Task: estimate the r2SCAN result for Zr2GeSi3 (Pmmn).
Answer: atomic volume 17.1 Å³ per atom

Task: estimate the r2SCAN result for ScTiAs (P4/nmm).
Answer: atomic volume 17.9 Å³ per atom

Task: estimate the strained cells' stresses (r²SCAN+rVV10) result for NaMgBO3 (C2/c).
Answer: longitudinal modulus M passed to AMSET 165 GPa

Q: What does an independent-particle absorption spectrum (r²SCAN, shifted to HSE06's gap) give for Sr2Ti3O8 (C2/m) (gap: HSE06, wavelength: 589, thickness: 500)?
A: The computed optical absorption edge minus bandgap is 0.22 eV, the 589 nm refractive index is 2.09 and the birefringence at 589 nm is 0.139.

Q: What does r²SCAN+U give for Cu5O2(AsO4)2 (P-1)?
A: The thermal-conductivity-weighted median phonon mean free path Λ50 at room temperature (Boltzmann transport, r2SCAN with Hubbard U) is 23.5 nm and the four-phonon contribution to the total scattering rate of heat-carrying phonons at room temperature (BTE, r2SCAN+U) is 23.0 %.

Task: estimate the HSE06 result for SrAlRuO5 (C2/c).
Answer: computed band gap 2.40 eV

Q: What does HSE06 give for Cu2InBSe4 (I-4)?
A: The computed minimum vertical gap between the valence and conduction bands is 1.71 eV and the computed band gap including spin-orbit coupling is 1.62 eV.

Q: What does r2SCAN give for La4O4S3 (Amm2)?
A: The Debye average elastic wave velocity (vm) is 2.93 km/s, the max. P-wave velocity VP over all directions is 5.78 km/s, the minimum sound velocity over all directions is 1.80 km/s, the acoustic impedance Z (polycrystal) is 27.0 MRayl and the minimum lattice thermal conductivity at room temperature (Cahill model) is 0.72 W/(m K).

Task: estimate the a Pourbaix diagram (r²SCAN, with tabulated energies of ions and oxides) result for ScZr3 (P63/mmc) (pH: 7).
Answer: Pourbaix decomposition energy at pH 7 and 1.23 V 10.46 eV/atom, dissolved plus gaseous atom fraction on an O- and H-free basis (pH = 7, E = 1.23 V) 0.00 % and volume of oxygen-bearing solid decomposition products relative to the original volume at 1.23 V and pH 7 1.4

Q: What does r²SCAN+rVV10 give for Pr4BiTe3 (I4/mmm)?
A: The E_form is -1.60 eV/atom.

Q: What does r²SCAN+U give for Co2P2O7 (P2_1/c)?
A: The E_form is -2.13 eV/atom.

Q: What does Boltzmann equation in PET-MAD, on a structure that the potential relaxed and DFT didn't give for orthorhombic MgGeN2 (Pna21) (temperature: 300)?
A: The off-diagonal share of the lattice thermal conductivity at room temperature in an MLIP-based BTE calculation is 0.40 %, the Γ_4ph/Γ_total of heat-carrying modes (300 K, BTE, ML potential) is 1.8 %, the phonon mean-free-path at a normalised accumulated thermal conductivity of 0.5 at room temperature (Peierls–Boltzmann equation, ML interatomic potential) is 242.1 nm, the lattice thermal conductivity κa at room temperature (Boltzmann transport, ML potential) is 62.05 W/(m K), the BTE-calculated LTC along the b axis at room temperature using a machine-learning force field (MLFF) is 60.42 W/(m K) and the MLIP-based BTE lattice thermal conductivity along c at room temperature is 68.21 W/(m K).

Task: estimate the r2SCAN result for La2IrO6 (P21/c).
Answer: G 38 GPa and modulus of elasticity 99 GPa

Q: What does r2SCAN give for SrLa2Ga6 (P6/mmm)?
A: The total magnetic moment per atom is 0.00 μB per atom.

Task: estimate the r2SCAN result for ε-Ag3Sn.
Answer: bulk modulus B 90 GPa

Task: estimate the Boltzmann equation in r²SCAN result for Ag2In2TeS3 (C2).
Answer: Wigner coherence term as a fraction of the total lattice thermal conductivity at room temperature (r2SCAN, Boltzmann transport) 11.88 %, r2SCAN anisotropy ratio (max/min) of the lattice thermal conductivity κL at room temperature 1.4, r2SCAN phonon thermal conductivity κph in the direction of poorest heat conduction at room temperature 0.67 W/(m K), mean relative phonon linewidth at room temperature (r2SCAN) 4.3 % and direction-averaged lattice contribution to the thermal conductivity at room temperature from Boltzmann transport theory at the r2SCAN level 0.79 W/(m K)

Q: What does r2SCAN give for the α-MnAs(20-21) surface (P6_3/mmc)?
A: The surface energy γ is 1.19 J/m^2.

Q: What does r2SCAN give for Ni4Rh (I4/m)?
A: The density is 9.94 g/cm3, the signed distance to the hull of all other phases (positive above) is -1 meV/atom, the energy of cohesion is 4.79 eV/atom and the Fermi-level density of states is 1.12 per eV per atom.

Task: estimate the r2SCAN result for InGa7As8 (F-43m).
Answer: G 44 GPa and modulus of elasticity 109 GPa

Q: What does r2SCAN give for SrGe(BO3)2 (R-3)?
A: The density is 4.26 g/cm3, the signed distance to the hull of all other phases (positive above) is 14 meV/atom and the energy of cohesion is 6.10 eV/atom.

Task: estimate the r2SCAN result for Ba2LaSbO6 (R-3).
Answer: lattice thermal conductivity along the most conductive direction at room temperature (r2SCAN) 1.19 W/(m K)

Task: estimate the r²SCAN+rVV10 result for InSn3Bi (P21/m).
Answer: total magnetic moment per atom 0.00 μB per atom

Task: estimate the r²SCAN+rVV10 result for PbSnTeSe (R3m).
Answer: bulk modulus B 43 GPa

Task: estimate the r2SCAN result for the cubic KTaO3(2 1 1) surface.
Answer: surface energy γ 1.07 J/m^2

Q: What does PBEsol+DMFT at 600 K with no U on the anions, paramagnetic, at long wavelengths give for Fe2O(BO3) (P21/c) (remark: with a gap that is probably too wide)?
A: The long-wavelength index of refraction from dynamical mean-field theory is 1.83.

Q: What does AMSET in r²SCAN with spin-orbit coupling give for BaHoAgSe3 (Cmcm) (temperature: 300, carriers: holes, doping: 19)?
A: The hole mobility at room temperature (AMSET) is 20 cm² V⁻¹ s⁻¹, the Seebeck coefficient calculated with AMSET at room temperature and a hole concentration of 10¹⁹ cm⁻³ is 225 uV/K and the (S²σ)_max for hole doping (AMSET, T = 300 K) is 8.7 μW/(cm K²).

Task: estimate the HSE06 result for wurtzite AlN.
Answer: maximum directional lattice thermal conductivity κ_lat at room temperature (BTE with HSE06 force constants) 351.21 W/(m K)

Task: estimate the r²SCAN+U result for V12O29 (Pm).
Answer: atomic volume 12.9 Å³ per atom

Task: estimate the r2SCAN result for the Cd4TeS3(11-20) surface (R3m).
Answer: surface energy γ 0.33 J/m^2

Task: estimate the a photodiode's simulation (drift-diffusion from r²SCAN and HSE06, with an input set by hand) result for Ca2HfO4 (Pbca) (wavelength: 193, thickness: 2000, diameter: 50, bias: 3, gap: HSE06, bands: semilocal, electron mobility: 50) (remark: with an input set by hand).
Answer: bandwidth (BW) as a photodiode 3.53 GHz, QE (λ = 193 nm) 100 %, efficiency-bandwidth product 3.53 GHz and photodiode saturation current density 656.3 A/cm²

Task: estimate the G0W0 with spin-orbit coupling result for Li8TaNb7O24 (R3).
Answer: computed band gap 5.48 eV

Task: estimate the PBEsol result for Co4Be3B (P4/mmm).
Answer: bulk modulus B 242 GPa